When Hf3GeN2 (space group P63/mmc) is calculated with MACE-MPA-0 (machine-learned potential) (remark: without LO-TO splitting), the highest phonon wavenumber at q = 0 (without LO–TO splitting) is 428 cm⁻¹.
When HfCr4In3 (space group P4/mmm) is calculated with DFT-PBEsol (remark: without LO-TO splitting), the highest phonon wavenumber at q = 0 (without LO–TO splitting) is 222 cm⁻¹.
When Zn2OCl2 (space group Fddd) (+1.5% uniaxial strain along [001]) is calculated with DFT-PBEsol, the conduction-band effective mass is 0.29 m_e.
When Y2Zr2O7 pyrochlore (uniaxial strain ∥ [001]: +1.2%) is calculated with DFT-r2SCAN, the strain energy Es is 1.456 meV atom⁻¹ and the tension-positive uniaxial stress is 3.186 GPa.
We ran DFT-HSE06 on Ba2Cu2MnO2Se2 (space group I4/mmm, no. 139) and found that its calculated band-gap energy is 0.00 eV.
When Co3Fe (space group Pmmn, no. 59) is calculated with DFT-r2SCAN (remark: doubtful: it includes the strain energy of another functional's geometry), the ΔEf is 0.05 eV/atom.
We ran PET-OMat-S (machine-learned potential) on Ir2NbGe2 (space group I4/mmm) (remark: without LO-TO splitting) and found that its highest phonon wavenumber at q = 0 (without LO–TO splitting) is 346 cm⁻¹.
When PbMn2F6 (space group P-31m, no. 162) is calculated with DSH, the max. atomic spin moment ms is 4.714 μ_B.
We ran vdW-DF-cx on ordered In0.5Ga0.5P (space group P3m1, no. 156) and found that its calculated band-gap energy is 0.65 eV. Experimentally, In0.5Ga0.5P (alloy, F-43m) has a band gap of 1.9 eV (298 K, direct, random alloy (disordered Ga/In)).
We ran DFT-r2SCAN on SrPd2B2 (space group Fddd) and found that its mass density is 6.673 g/cc, its average nearest-neighbor distance is 2.304 angstrom, its unit-cell parameter a is 6.277 angstrom, its lattice parameter b is 10.03 angstrom, its c lattice constant is 10.19 angstrom and its ⟨d⟩ from the Pd site to its 4 NNs is 2.155 angstrom.
We ran MACE-MPA-0+D3(BJ) (machine-learned potential) on MgGeO3 (space group P21/m, no. 11) (uniaxial strain ∥ [010]: +3%) and found that its average volume per atom is 12.5 Å3/atom. Experiment gives unstrained MgGeO3 (C2/c) a volume of 10.88 Å³/atom (293 K, diffraction).
When CH7P7O4 (space group Pc, no. 7) (biaxial ε∥ = +1%, (100) plane) is calculated with HSE06+D3, the unit-cell parameter a is 3.751 angstrom, the lattice parameter b is 8.823 angstrom, the c lattice constant is 17.44 angstrom, the mass density is 1.744 g/cc, the average nearest-neighbor distance is 1.481 angstrom and the minimum first-shell coordination distance d_min of P is 1.406 angstrom.
We ran HSE06+D3(BJ) on C2ZnN2Se2 (space group P21/c) and found that its average volume per atom is 18.8 Å3/atom.
When C42F28 (space group P-1) is calculated with SevenNet-0+D3(BJ) (machine-learned potential) (remark: doubtful: it relaxed to a cell whose proportions differ from the given one's by over 8%), the Voigt–Reuss–Hill shear modulus is 2.74 GPa, the Hill Young's modulus EH is 7.43 GPa and the ν_VRH is 0.356.
When PbB2O4 (space group Cccm, no. 66) is calculated with SCAN, the harmonic mean of the directional hole effective masses is 1.570 m_e and the median energy of optical excitations is 8.142 eV.
We ran OFR2 on Si2Te3 (space group P-31m, no. 162) (applied [1-100]–[11-20] shear of +1.5%) and found that its calculated band-gap energy is 0.00 eV. In experiments on unstrained Si2Te3 (hexagonal, P-31c), the band gap is 1.89 eV.
We ran DFT-HSE06 on Mg3TaAu4 (space group P4/mmm, no. 123) and found that its calculated band-gap energy is 0.00 eV.
When ZrNiAgSi2 (space group I-4m2, no. 119) is calculated with SevenNet-0 (machine-learned potential), the ΔEf is -0.40 eV/atom.
When ordered Ge0.5Si0.5C (space group R3m, no. 160) (under 1.5 GPa pressure) is calculated with DFT-HSE06, the calculated band-gap energy is 0.00 eV.
We ran MACE-MPA-0 (machine-learned potential) on Sc3C2Ge (space group P63/mmc, no. 194) (biaxial ε∥ = -2.25%, (11-20) plane) and found that its average volume per atom is 15.0 Å3/atom.
When CrGaB2O6 (space group R-3, no. 148) is calculated with AK13, the total magnetic moment per atom is 0.30 μB/atom.
We ran DFT-r2SCAN on L12 VRh3 (biaxial ε∥ = -1.6%, (001) plane) and found that its mass density is 11.27 g/cc, its average nearest-neighbor distance is 2.629 angstrom, its minimum first-shell coordination distance d_min of V is 2.629 angstrom, its d_max from V to its first coordination shell is 2.670 angstrom and its out-of-plane strain ε⊥ for the (001) orientation is 1.417 %.
When CClSb (space group I4mm) is calculated with rVV10, the average volume per atom is 34.3 Å3/atom.
We ran DFT-PBEsol on Ti3B2O (space group C2/m) and found that its bulk elastic modulus is 208 GPa.
We ran DFT-r2SCAN on HfTiCu (space group Cmmm, no. 65) and found that its average volume per atom is 16.9 Å3/atom.
We ran DFT-r2SCAN on Nb3Mo3GaGe (space group R3, no. 146) (constrained to the Nb3Mo3SnGe lattice) and found that its bulk elastic modulus is 176 GPa.
We ran DFT-r2SCAN on Hf3Co2Zr2Si5 (space group Pmm2, no. 25) and found that its electronic density of states near the Fermi level (within about 0.4 eV) is 0.619 states/eV per atom.
When ZrFe2In (space group P4/mmm, no. 123) is calculated with DFT-r2SCAN (remark: doubtful: it relaxed to a cell whose proportions differ from the given one's by over 8%), the second-order elastic constant C12 is 106.4 GPa, the second-order elastic constant C13 is 82.28 GPa, the second-order elastic constant C33 is 113.5 GPa, the second-order elastic constant C44 is 71.58 GPa, the max. atomic spin moment ms is 2.783 μ_B and the orbital moment of the most magnetic element is 0.068 μ_B.
We ran DFT-r2SCAN on Nb3Ru4Al (space group R-3m, no. 166) and found that its calculated band-gap energy is 0.00 eV.
We ran DFT-HSE06 on Nb3MoN2 (space group P3m1, no. 156) and found that its bulk elastic modulus is 267 GPa.
When Ti3S3Se2Te (space group P3m1) is calculated with MS1 (remark: doubtful: it includes the strain energy of another functional's geometry), the ΔEf is -1.20 eV/atom.
We ran DFT-HSE06 on BaYb2NiO5 (space group Immm) (+0.75% uniaxial strain along [001]) and found that its d_max from Ni to its first coordination shell is 1.859 angstrom and its ⟨ε⊥⟩ is -0.200 %.